According to r2SCAN meta-GGA, BeZrIrAl (space group P42/mmc) has a V/N of 15 Å^3/atom. At the r2SCAN meta-GGA level, Sn8GePb7 (space group P-4) shows a V/N of 37 Å^3/atom. At the MACE-MPA-0 (machine-learned potential) level, KNaMgCdBi2 (space group Pmm2) shows a V/N of 33 Å^3/atom. According to MACE-MPA-0 (machine-learned potential), CdZnO2 (space group P3m1) (-0.5% [1-100] uniaxial strain) has a V/N of 15 Å^3/atom. According to DFT (PBEsol), C14H14I6Sn (space group Cc) has a V/N of 17 Å^3/atom. Measurements on it find a volume of 16.88 Å³/atom (300 K, diffraction). According to HSE06+D3, C8H26Al2N4 (space group P-1) (at 4.5 gigapascals) has a V/N of 7 Å^3/atom. According to PET-OMat-S (machine-learned potential), In5Ga2As2Sb5 (space group R3m) (at 3 gigapascals) has a V/N of 31 Å^3/atom. At the MS0 level, silver bismuth ditelluride (space group R-3m) (initialized in the P-3m1 phase) shows a V/N of 28 Å^3/atom. Experiment gives AgBiTe2 (P-3m1) a volume of 29.89 Å³/atom (diffraction). At the DFT-LDA level, TaCo2Al5 (space group I4/mmm) shows a V/N of 13 Å^3/atom. According to r2SCAN meta-GGA, Mn3Cr5Fe3Si5 (space group R3m) (under biaxial strain of -1.5% in the (0001) plane) (remark: doubtful) has a V/N of 12 Å^3/atom. According to r2SCAN meta-GGA, LiTaOsSn (space group F-43m) has a V/N of 16 Å^3/atom. According to SevenNet-l3i5 (machine-learned potential), Gd2CN2O2 (space group P-3m1) has a V/N of 15 Å^3/atom.